Computed values

Ca3Ag3PAs2 (#174) was studied in MACE-MPA-0 (machine-learned potential), where its bulk modulus B0 equals 62 GPa.

Within DFT-LDA, Cd6S2SeTe3 (#8) ((001) in-plane biaxial strain of -2%) is found to have a volume of 28.4 Å³/atom.

MnNiP (#189) (-3.6% (0001) biaxial strain, out-of-plane dimension fixed) was studied in DFT-LDA, where its avg. NN distance rNN equals 2.166 Å, its shortest Mn nearest-neighbour distance equals 2.276 Å and its d_max from Mn to its first coordination shell equals 2.607 Å.

In experiments on CrN (phase not stated), the ordered moment is 2.4 μB (for Cr, 77 K). chromium(III) nitride (CrN) (#139) was studied in LAK, where its highest spin magnetic moment among all atomic sites equals 2.660 μB.

ZrW2 (Fd-3m) was studied in PW91, where its lowest optical phonon frequency at Γ (imaginary shown as negative) equals 131.8 cm⁻¹.

Within PET-OMat-S (machine-learned potential), MgCoO2 (#156) (remark: not the ground state) is found to have a volume of 12.3 Å³/atom.

Experiment gives GeO2 (P3221) a volume of 13.54 Å³/atom (298 K, diffraction). Within rigid-ion Morse (force field), alpha-quartz germanium(IV) oxide is found to have a volume of 16.6 Å³/atom.

Y2AgGa (P4/mmm) was studied in DFT (PBE), where its density of states within about 0.2 eV of the Fermi energy equals 0.679 states/eV per atom, its ⟨vF⟩ equals 3.446 10⁵ m/s, its modulus of rigidity (Hill average) equals 31.91 GPa, its VRH-averaged elastic modulus E equals 82.46 GPa, its elastic stiffness coefficient c11 equals 96.70 GPa and its elastic stiffness coefficient c12 equals 45.12 GPa.

Within DFT (PBE), ordered Ga0.5Al0.5N (#156) ((0001) in-plane biaxial strain of +1%) (remark: doubtful: it includes the strain energy of another functional's geometry) is found to have a strain energy of -2.572 meV/atom.

VNBr (Cmmm) (at 6 GPa) was studied in revPBE, where its volume equals 15.0 Å³/atom.

TiSTe (#186) (fixed MoSTe cell) was studied in PBE+D3(BJ), where its avg. NN distance rNN equals 2.507 Å and its mean Ti-site bond distance (CN = 6) equals 2.576 Å.

MgSnO2 (#99) was studied in PBE+D3(BJ)+U, where its theoretical electronic band gap equals 1.45 eV.